Computed values

DFT (r2SCAN) run on Al3Ca2Cu7 (space group P2/m) finished: formation energy = -0.26 eV per atom
DFT (r2SCAN) run on C5Ta2Ti4 (space group C2/m) finished: formation energy = -0.96 eV per atom
DFT (r2SCAN) run on Bi3Sc4Te (space group Cmmm) finished: formation energy = -0.96 eV per atom
DFT (r2SCAN) run on Ir2PbTb2 (space group C2/c) finished: formation energy = -0.77 eV per atom
DFT (r2SCAN) run on GeO8Pb6 (space group P6_3mc) finished: formation energy = -1.38 eV per atom
DFT (r2SCAN) run on GeMgSr (space group Pnma) finished: formation energy = -0.63 eV per atom
DFT (r2SCAN) run on Hf24ZrGe7O64 (space group P-42m) finished: formation energy = -3.35 eV per atom
r²SCANh run on IrAsSe (space group P213) finished: formation energy = -0.69 eV per atom
DFT (r2SCAN) run on AsCuGa2S2 (space group I-4m2) finished: formation energy = -0.59 eV per atom
r²SCAN+D4 run on GeNbTe6 (space group Pm) finished: formation energy = -0.13 eV per atom
DFT (r2SCAN) run on AlTi7N8 (space group Fm-3m) finished: formation energy = -1.83 eV per atom
r²SCANh run on BiSc15W16N48 (space group R3) finished: formation energy = -1.01 eV per atom
DFT (r2SCAN) run on MgO4Sc2 (space group Fd-3m) finished: formation energy = -3.56 eV per atom
DFT (r2SCAN) run on orthorhombic PtSi (space group Pnma) finished: formation energy = -0.69 eV per atom [lab value: formation enthalpy = -120 kJ/mol (298.15 K)]
r²SCAN+rVV10 run on InTe (space group P63/mmc) finished: formation energy = -0.44 eV per atom [lab value: InTe (I4/mcm): formation enthalpy = -71.2 kJ/mol (298.15 K, direct synthesis in a calorimetric bomb)]
DFT (r2SCAN) run on CrMo7 (space group R-3m) finished: formation energy = 0.06 eV per atom
hybrid DFT (HSE06) run on Lu3O7Ta (space group C222_1) finished: formation energy = -3.49 eV per atom
DFT-PBEsol run on N7Zr8 (space group C2/m) finished: formation energy = -1.84 eV per atom
DFT (r2SCAN) run on GeSCl2 (space group Pnna) finished: formation energy = -0.82 eV per atom
DFT (r2SCAN) run on Mg3Ni4Si4 (space group Immm) finished: formation energy = -0.38 eV per atom
DFT (r2SCAN) run on NSi3Ta5 (space group P6_3/mcm) finished: formation energy = -0.75 eV per atom
DFT (r2SCAN) run on BiLa3O6 (space group R-3) finished: formation energy = -3.07 eV per atom
r²SCAN+U run on GeMoO4 (space group I4_1md) finished: formation energy = -1.95 eV per atom
DFT (r2SCAN) run on Ba3MoN4 (space group Pbca) finished: formation energy = -1.08 eV per atom